First-principles data

Q: What does MS1 give for Sc2AlSe [R3m]?
A: The electronic DOS in a window of about ±0.2 eV centered on the Fermi energy is 0.606 states/eV per atom and the avg. Fermi velocity vF is 3.213 10⁵ m/s.

In experiments on SnO2 (rutile, P42/mnm), the density is 6.85 g/cm³.
Task: estimate the r²SCAN result for SnO2 [C2/m].
Answer: mass per unit volume 6.506 g/cm^3, ⟨dNN⟩ 2.058 Å, a-axis length 14.91 Å, cell length b 3.204 Å, length of lattice vector c 4.840 Å and lattice angle β of the conventional cell 93.29 deg

Task: estimate the MS1 result for tetragonal Ga4Fe2Sc [I4/mmm] (P = 8 GPa).
Answer: electronic DOS in a window of about ±0.2 eV centered on the Fermi energy 0.357 states/eV per atom, spin polarization around the Fermi energy -0.97 % and largest single-site spin moment (m_max) 1.793 μB

Q: What does MACE-MPA-0 (machine-learned potential) give for rhombohedral CoAg2Ru2 [R3m]?
A: The bulk elastic modulus is 151 GPa.

In experiments on GeO2 (rutile-type, P42/mnm), the highest zone-centre phonon is 873 cm⁻¹ (300 K, micro-Raman spectroscopy).
Task: estimate the r²SCAN result for monoclinic germanium oxide [P2_1/c] (remark: without LO-TO splitting).
Answer: highest optical phonon frequency at Γ 1049 1/cm

Q: What does BEEF-vdW give for Fe5CoGa2 [Pbam]?
A: The electronic DOS in a window of about ±0.4 eV centered on the Fermi energy is 0.688 states/eV per atom, the spin polarization around the Fermi energy is -62.44 % and the largest single-site spin moment (m_max) is 2.427 μB.

Task: estimate the GLLB-SC result for monoclinic ordered Hf0.25Zr0.25Ti0.5O2 [Cm] (-2.4% (001) biaxial strain, out-of-plane dimension fixed).
Answer: calculated minimum direct energy gap 5.352 eV

Q: What does HSEsol give for cubic neon [Im-3m] (remark: doubtful)?
A: The orientationally averaged effective hole mass (harmonic average) is 6.026 mₑ.

Q: What does r²SCAN give for rhombohedral PdCoGeSi3 [R3m] (fixed CoNiGeSi3 cell)?
A: The C33 is 324.9 GPa, the C44 is 47.87 GPa, the ν_VRH is 0.404, the speed of sound (longitudinal, polycrystalline) is 6.787 km s⁻¹, the transverse wave speed cT in a polycrystalline solid is 2.723 km s⁻¹ and the Debye temperature from elastic constants is 389.0 K.

Q: What does GGA-PBEsol give for ZnMoN2 [P-3m1]?
A: The formation energy from the elements is -0.11 eV per atom.

Q: What does MS-PBEl give for trigonal TiWSiC3 [P3m1]?
A: The formation energy from the elements is 0.18 eV per atom.

In experiments on unstrained Ni2UGe2 (I4/mmm), the volume is 15.96 Å³/atom (diffraction).
Q: What does PET-OMat-S (machine-learned potential) give for tetragonal Ni2UGe2 [I4/mmm] (biaxial ε∥ = +3%, (100) plane)?
A: The volume per atom is 16.4 Å³ per atom.

Task: estimate the GGA-PBEsol result for Sc2GaF9 [P-3m1] (-2.4% uniaxial strain along [0001]) (remark: doubtful: two programs disagree under PBEsol).
Answer: electron band mass 4.05 mₑ

Q: What does GGA-PBEsol give for Cd2GeSiN4 [I-42m] (+1.5% biaxial strain in the (001) plane)?
A: The volume per atom is 12.5 Å³ per atom.

Task: estimate the DFT-LDA result for MgRuCo2C [P4/mmm] (-3% biaxial strain in the (001) plane).
Answer: net spin moment 0.00 Bohr magnetons per atom

Q: What does GGA-PBEsol give for rhombohedral Ni4Pd2Pt [R3m] (FM state)?
A: The formation energy from the elements is 0.05 eV per atom.

Q: What does GGA-PBEsol give for cubic RhLuNaSb [F-43m]?
A: The calculated band gap is 0.00 eV.

Q: What does HISS give for a 2D form of Mo2WS6 (under an in-plane biaxial strain of +3%)?
A: The calculated minimum direct energy gap is 1.484 eV.

Task: estimate the MACE-MPA-0 (machine-learned potential) result for orthorhombic RuTiZrCa3O9 [Amm2] (remark: without LO-TO splitting).
Answer: highest optical phonon frequency at Γ 794 1/cm

When HfN (Fm-3m) is measured, the volume is 11.53 Å³/atom (diffraction).
Q: What does r²SCAN give for HfN [P63/mmc] (started as P63/mmc)?
A: The volume per atom is 11.6 Å³ per atom.

Task: estimate the WC result for tetragonal PdPt2Co [P4/mmm].
Answer: electronic DOS in a window of about ±0.2 eV centered on the Fermi energy 1.092 states/eV per atom, avg. Fermi velocity vF 3.796 10⁵ m/s, spin polarization around the Fermi energy -25.40 %, largest single-site spin moment (m_max) 1.975 μB and orbital moment m_orb of the most strongly magnetic element 0.061 μB

Task: estimate the r2SCANh result for BaTa2S6 [C2/m] (+2% biaxial strain in the (100) plane).
Answer: calculated minimum direct energy gap 2.167 eV

Task: estimate the MACE-MPA-0 (machine-learned potential) result for tetragonal TaAsTe [P4/nmm].
Answer: formation energy from the elements -0.22 eV per atom

Q: What does r²SCAN give for 6H hexagonal perovskite Ta2SrBa3O9 (+2.4% (0001) biaxial strain, out-of-plane dimension fixed)?
A: The electron band mass is 1.22 mₑ.

Measurements on CoPb2TeO6 (monoclinic ordered double perovskite, P21/c) find an ordered moment of 2.43 μB (for Co, 5 K, neutron powder diffraction).
Q: What does GGA-PBEsol give for rhombohedral CoPb2TeO6 [R-3]?
A: The largest single-site spin moment (m_max) is 2.532 μB.

Task: estimate the HSE result for Ni2HfGe2 [I4/mmm].
Answer: calculated band gap 0.00 eV

Q: What does HSE06@PBE give for orthorhombic MoTa2O8 [Cmm2] (P = 15 GPa)?
A: The calculated band gap is 3.14 eV.

Task: estimate the GGA-PBEsol result for tetragonal CuIr4 [I4/m].
Answer: electronic DOS in a window of about ±0.2 eV centered on the Fermi energy 0.865 states/eV per atom

Task: estimate the AM05 result for triclinic Ta2Bi4O11 [P-1].
Answer: calculated band gap 2.77 eV

Q: What does HSE06+D3 give for triclinic C4H5N3O2 [P1] (+1% strain applied along the [010] axis)?
A: The calculated band gap is 3.37 eV.

Task: estimate the HSE result for InGa4P2As3 [Imm2] (-4.5% biaxial strain in the (001) plane).
Answer: volume per atom 21.6 Å³ per atom

Task: estimate the BLYP result for tetragonal ZnCu6Ni [P4/mmm] (biaxial ε∥ = -1.5%, (001) plane).
Answer: electronic DOS in a window of about ±0.2 eV centered on the Fermi energy 0.357 states/eV per atom